Calculated properties

V4WIr5 (space group #123) by HSE (remark: doubtful: it includes the strain energy of another functional's geometry) → formation energy -0.52 eV per atom
Y2Pt2In(100) surface (space group #127), 7.7 Å thick by HSE → calculated band gap 0.00 eV
RbO4Br(100) surface (space group #62), 14.1 Å thick by HSE → calculated band gap 5.73 eV
Al3B2As5 (space group #8) by HSE → calculated widest gap near the Fermi level 1.383 eV, calculated gap between filled and empty levels 1.383 eV
Li2BeGeSe4 (space group I-4) by HSE03 → hole mass (harmonic mean over directions) 0.464 m_e
In2Al6AsSb7 (space group P3m1), Pb substituting for In (next to 3 As and 1 Sb), 1 in 6 by DFT-LDA (remark: doubtful) → net spin moment of the cell 0.001 μB, largest spin moment on one atom 0.000 μB
TiV2C2 (space group Immm) by GGA-PBEsol → formation energy -0.71 eV per atom
AgNiTe2 (space group #166) by r²SCAN+rVV10 → density of states within about 0.4 eV of the Fermi level 0.535 states/eV per atom
thallic fluoride (TlF3) (space group #62), (010) face, 7.1 Å thick by HSE → surface energy 0.12 J/m²
A15 Nb3Pt, lithium replacing niobium, 1/24 substitution by GGA-PBEsol → substitution energy 0.78 eV
LaFeCoB2 (space group I-4m2) by MACE-MPA-0 (machine-learned potential) → volume 13.2 Å³ per atom
CaIrGaAl (space group R3m), (11-20) surface, 17.1 Å film by r²SCAN → work function 4.09 eV
Co3Al3Si (space group #166), neutral silicon on the cobalt site, 28 atoms per supercell by r²SCAN → mean outward shift of the defect site's first shell of neighbours 0.079 Å, largest shift of a host atom 0.151 Å
WReSe4 (space group Pmmn) by r²SCAN+D3(BJ) → formation energy -0.39 eV per atom
mercury dibromide (HgBr2) (space group #164), nanosheet, 4-layer by HSE06+D3 → calculated band gap 2.79 eV [measured: bulk HgBr2 (Cmc21): band gap = 3.6 eV (diffuse reflectance)]
γ′-TaCo3, antimony replacing tantalum, 1/8 substitution by r²SCAN+SOC → density of states within about 0.4 eV of the Fermi level 0.849 states/eV per atom